Calculated properties

1. fcc Ru(111) surface, film thickness 13.0 Å: DFT (PBE) work function 4.8 eV; vs measured: Ru (hcp, P63/mmc): work function 4.52 eV (photoelectric)
2. α-cristobalite-like CO2 (#92): WC V/N 8 Å^3/atom; vs measured: CO2 (Pa-3): volume 14.82 Å³/atom (150 K, diffraction)
3. Ca4ZnO5(110) surface (#87), film thickness 15.9 Å: PET-MAD-S 1.6 (machine-learned potential) surface energy 1.3 J/m²
4. Hf2CN (#12): r2SCAN meta-GGA density of states within about 0.2 eV of the Fermi energy 0.217 states/eV per atom
5. Sb2SSeTe (R3m): PBE+D3(BJ) (remark: without LO-TO splitting) ω_max(Γ) 232 cm^-1
6. Ni2InSb (Pmn21): DFT (PBEsol) (remark: without LO-TO splitting) ω_max(Γ) 229 cm^-1
7. GeSiO4(010) surface (#65), film thickness 9.3 Å: DFT (PBE) computed band gap 1.8 eV
8. CdTiCl6, Hf substituting for Ti in a sheet, 1 in 4: DFT-LDA ionization potential 8.0 eV
9. Mg3ZnO4 (#65): SevenNet-0 (machine-learned potential) E_f -2.4 eV per atom
10. ScCd3(0001) surface (#194), film thickness 4.8 Å: DFT (PBEsol) density of states within about 0.2 eV of the Fermi energy 1.204 states/eV per atom
11. Ge9Si (Cm), neutral Si interstitial, 30-atom cell, Si-rich: DFT-LDA (remark: doubtful) defect formation enthalpy ΔH_f 3.2 eV
12. K (#229): DFT (PBE) V/N 72 Å^3/atom; vs measured: volume 71.77 Å³/atom (66 K, diffraction)
13. SnSi2Ge3 (P3m1): DFT (PBE) (remark: doubtful: it includes the strain energy of another functional's geometry) E_f 0.1 eV per atom
14. paraguanajuatite (Bi2Se3), two-dimensional structure, 2-layer stack: r2SCAN+D3(BJ) E_vac − E_CBM 5.0 eV
15. Bi2SSeTe (#160), two-dimensional structure, thickness 1 layer: PBE+D3(BJ) energy of cleavage 0.4 J/m²
16. AlBN2 (Pm), neutral Al vacancy, 32-atom cell: mBJ net magnetic moment of the simulation cell (spin only) 1 μ_B, maximum spin magnetic moment on a single atom 0.282 μ_B
17. InAl3AsBi3(010) surface (#8), film thickness 6.6 Å: DFT (PBEsol) avg. NN distance r_NN 2.639 Å, height difference between the highest and lowest nuclei in the film 5.353 Å, shortest interatomic contact 2.448 Å
18. BeMgO2(11-20) surface (#156), film thickness 9.1 Å: DFT (PBEsol) ionization potential 5.4 eV
19. VCrAs2(010) surface (#26), film thickness 18.5 Å: DFT-LDA density of states within about 0.2 eV of the Fermi energy 0.708 states/eV per atom
20. V2CoNiSi8 (#12): MS2 (remark: doubtful: it includes the strain energy of another functional's geometry) E_f -0.1 eV per atom
21. Cd2Zn3S3Se2(11-20) surface (#160), film thickness 4.0 Å: DFT (PBEsol) avg. NN distance r_NN 2.311 Å, height difference between the highest and lowest nuclei in the film 2.545 Å, shortest interatomic contact 2.239 Å
22. Al3BN4 (#8): PET-MAD-S 1.6+D3(BJ) (machine-learned potential) V/N 9 Å^3/atom
23. TaNbO5 (#31), substitutional N on the O site (next to 2 Ta), 10% N substitution: DFT-LDA a 3.816 Å, cell parameter along the b axis 3.880 Å, c 12.94 Å, mean distance between the dopant and its 2 nearest neighbours 1.965 Å, relative change in volume per atom 0.739 %
24. AuCuSb2 (P-3m1): DFT (PBEsol) E_f 0.0 eV per atom